In experiments on LuOI (P4/nmm), the volume is 22.80 Å³/atom (293 K, diffraction). optB86b-vdW predicts that LuOI (space group P4/nmm, no. 129) has a volume of 22.7 Å³ per atom.
r2SCAN meta-GGA predicts that InZrS$_2$ (space group R$\bar{3}$m, no. 166) has a net magnetic moment of 0.00 μB per atom.
r²SCAN+rVV10 with independent particles and G0W0's gap, at long wavelengths predicts that MgTiCl6 (space group R3) has a long-wave birefringence by independent particles of 0.019 and a long-wave refractive index by independent particles of 1.89.
r2SCAN meta-GGA gives PtTiO$_4$ (space group Cmmm, no. 65) a volume of 10.7 Å³ per atom.
r2SCAN meta-GGA predicts that Na4ZnPBr3 (space group P63/mmc) has a formation energy of -1.38 eV per atom.
r2SCAN meta-GGA gives LiTlO$_2$ (space group I4$_1$/amd, no. 141) a density of 8.46 g/cm³ and a cohesive energy of 3.57 eV/atom.
HSE06 hybrid DFT gives Na$_4$CO$_4$ (space group I$\bar{4}$2m, no. 121) a volume of 11.6 Å³ per atom.
r2SCAN meta-GGA gives Li3GaSiO5 (space group Pna21) a volume of 10.1 Å³ per atom.
PBEsol, Reuss's bound at 300 K predicts that HfTi$_4$Ta (space group P6/mmm, no. 191) has a Reuss bulk modulus at 300 K by PBEsol of 129 GPa.
HSE06 with spin-orbit coupling predicts that KAgPo (space group P4/nmm, no. 129) has a band gap by HSE06 with spin-orbit coupling of 0.06 eV, an inversion energy by HSE06 (negative if inverted) of 0.06 eV and a topological band gap by HSE06 of 0.00 eV.
r2SCAN meta-GGA gives Zr$_2$RhH$_2$ (space group I4/mmm, no. 139) a net magnetic moment of 0.00 μB per atom.
r2SCAN meta-GGA predicts that LiNbWO6 (space group P-421m) has a static dielectric constant of 236.1.
r²SCAN+rVV10 gives ZnBN (space group P$\bar{3}$m1, no. 164) a net magnetic moment of 0.00 μB per atom.
r²SCAN+rVV10 gives KCu$_2$S$_2$ (space group I4/mmm, no. 139) a density of 4.09 g/cm³, an energy above competing phases of -22 meV/atom, a cohesive energy of 3.77 eV/atom and a states at Fermi level of 0.58 per eV per atom.
r2SCAN meta-GGA predicts that MgIn$_2$Te$_4$ (space group I$\bar{4}$, no. 82) has a formation energy of -0.64 eV per atom.
HSE06 hybrid DFT predicts that CsMoAsO$_6$ (space group Ima2, no. 46) has a calculated least direct gap of 3.50 eV.
r²SCAN+rVV10 gives Cs$_2$TiOF$_4$ (space group Pna2$_1$, no. 33) a volume of 18.6 Å³ per atom.
HSE06 hybrid DFT predicts that Bi4SiO4(CO3)4 (space group I-42d) has a formation energy of -1.47 eV per atom.
r2SCAN meta-GGA predicts that Tl$_2$SnSb (space group P4/nmm, no. 129) has a net magnetic moment of 0.00 μB per atom.
r2SCAN meta-GGA predicts that LiMnS$_2$ (space group P2$_1$/c, no. 14) has a volume of 16.2 Å³ per atom.
r2SCAN meta-GGA predicts that Pt$_2$Cu$_2$Zn (space group I4/mmm, no. 139) has a density of 14.57 g/cm³, an energy above competing phases of 26 meV/atom and a states at Fermi level of 0.284 per eV per atom.
When KSbSe2 (P-1) is measured, the volume is 30.48 Å³/atom (diffraction). r²SCAN+rVV10 gives KSbSe$_2$ (space group Cc, no. 9) a volume of 33.3 Å³ per atom.
GGA-PBEsol gives HfTaB$_4$ (space group Immm, no. 71) a calculated band gap of 0.00 eV.
r2SCAN meta-GGA gives KAcO$_2$ (space group I4$_1$/amd, no. 141) a static dielectric constant of 36.8.
r2SCAN meta-GGA gives TbSc$_4$S$_5$ (space group R$\bar{3}$m, no. 166) a bulk modulus of 106 GPa.
optB86b-vdW gives ZrTeSe (space group P3m1, no. 156) a volume of 27.6 Å³ per atom.
a learned potential, which relaxed it where DFT didn't gives AgSn$_5$Sb$_3$P (space group R3m, no. 160) a volume, as a learned potential alone relaxes it of 25.67 Å³ per atom, a formation energy, as a learned potential alone relaxes it of 0.024 eV per atom and an energy above rivals, as a learned potential alone relaxes it of 63 meV per atom.
r²SCAN+D4 predicts that Au4P2S6 (space group C2/m) has a density of 6.38 g/cm³ and an energy above competing phases of 69 meV/atom.
As measured, CdCl2 (R-3m) has a formation enthalpy of -391.5 kJ/mol (C19, 298.15 K). r²SCAN+D4 gives CdCl2 (space group R-3m) a formation energy of -1.42 eV per atom.
a learned potential, on a structure that the potential relaxed and DFT didn't gives Na$_{12}$BeTe$_3$F$_8$ (space group I$\bar{4}$3m, no. 217) a volume by a learned potential, on a structure that it relaxed and DFT didn't of 17.12 Å³ per atom, a formation energy by a learned potential, on a structure that it relaxed and DFT didn't of -2.357 eV per atom and an energy above rivals by a learned potential, on a structure that it relaxed and DFT didn't of 13 meV per atom.
r2SCAN meta-GGA gives LaNi$_2$H$_6$ (space group P6/mmm, no. 191) a net magnetic moment of 0.00 μB per atom.
HSE06 hybrid DFT predicts that RbHgF$_3$ (space group P2$_1$/m, no. 11) has a calculated band gap of 4.05 eV.